Calculated properties

- CuCoPtNi [Pmmm]: EAM (force field) V/N 12 Å³ per atom
- TlAl2P3 [I-4m2]: HSE03 theoretical band-gap energy 1.6 eV
- NbPt6Si6 [P6/mmm], at 10 GPa: GGA-PBE density of states N(E) averaged over approximately E_F ± 0.4 eV 0.491 states/eV per atom
- rock-salt LaN [Fm-3m]: SevenNet-l3i5 (machine-learned potential) V/N 19 Å³ per atom; vs expt.: volume = 18.50 Å³/atom (diffraction)
- ZnZrO3 [R3c]: rigid-ion Morse (force field) elastic stiffness c44 111.5 GPa, VRH Poisson's ratio 0.268, polycrystalline P-wave velocity 7.281 km/s, shear sound speed (polycrystalline) 4.098 km/s, Debye characteristic temperature from elastic data 600.7 K
- InSbTe3, nanosheet, uniaxially strained by -1% along a shortest lattice vector: PET-MAD-S 1.6 (machine-learned potential) (remark: doubtful: the cells may differ in a second way, such as a distortion that only some of them made, so their differences needn't come from the stated change) energy difference ΔE with respect to the unstrained lattice -2.819 meV/atom, uniaxial stress (tension positive) 0.594 N/m
- anatase iridium dioxide: optB88-vdW density of states N(E) averaged over approximately E_F ± 0.2 eV 0.597 states/eV per atom, arithmetic mean of the Voigt and Reuss shear moduli 72.84 GPa, VRH Young's modulus 196.1 GPa, E − E_rutile 344.3 meV/atom, VRH Poisson's ratio 0.346, polycrystalline P-wave velocity 5.535 km/s
- HfSSe [P21/m, #11]: HSE06 theoretical smallest valence-to-conduction band gap at the same k-point 1.448 eV